First-principles data

| crystal | symmetry | experiment | theory | remark | E_form [eV per atom] |
|---|---|---|---|---|---|
| BaBi2O2SrTe3 | No. 8 | - | r2SCAN | - | -1.54 |
| Ba2BrPb2SbSe2 | No. 139 | - | PET-OMAD-S (machine-learned potential) | - | -1.07 |
| Zn2SiO4 | Fd-3m | Zn2SiO4 (R-3): formation enthalpy -1636.7 kJ/mol (298 K) | r²SCAN+D3(BJ)-ATM | - | -2.19 |
| naumannite (Ag2Se) | - | formation enthalpy -43 kJ/mol (298 K, thermochemical tables) | PBEsol | - | -0.05 |
| TaNbRu3 | Cmcm | - | MS-PBEl | - | -0.21 |
| BeSn2Te4Zn | No. 12 | - | r2SCAN | - | -0.12 |
| NRuScTi2 | No. 140 | - | PBEsol | - | -1.01 |
| TiCuZnSn | Pmmm | - | r2SCAN | - | -0.20 |
| Fe5Ge2Mo | No. 115 | - | r2SCAN | - | 0.05 |
| Ag2Ge2LaSr | No. 164 | - | SevenNet-0 (machine-learned potential) | - | -0.57 |
| BeHgS5Zn3 | No. 160 | - | SG4 | - | -0.61 |
| Al2As2Ga2PSb | No. 1 | - | WC | - | -0.32 |
| C3GeHf2 | No. 156 | - | PBEsol | - | 0.02 |
| S4TiV | No. 10 | - | HSE06+D3(BJ) | - | -1.34 |
| HfMo3Ga2C2 | P3m1 | - | HSE06 | doubtful: it includes the strain energy of another functional's geometry | -0.33 |
| BiHgSbSn | No. 160 | - | HSE06 | doubtful: it includes the strain energy of another functional's geometry | 0.10 |
| AuIn2PtTi2 | No. 187 | - | MACE-MPA-0 (machine-learned potential) | - | -0.39 |
| AlB3Ga2N2P4 | No. 8 | - | PBEsol | - | -0.34 |
| Ga3Ru2 | No. 139 | - | r²SCAN+D3(BJ) | - | -0.37 |
| CNTaTi | No. 187 | - | MS1 | - | -0.71 |
| HgNi | No. 221 | - | HSE06 | - | 0.15 |
| NbO4Y | No. 13 | - | LDA | doubtful: it includes the strain energy of another functional's geometry | -3.56 |
| CdGe4HgPd2Y2 | No. 21 | - | HSE06 | - | -0.61 |
| CaRhSi3 | No. 107 | - | PET-OMAD-S (machine-learned potential) | - | -0.69 |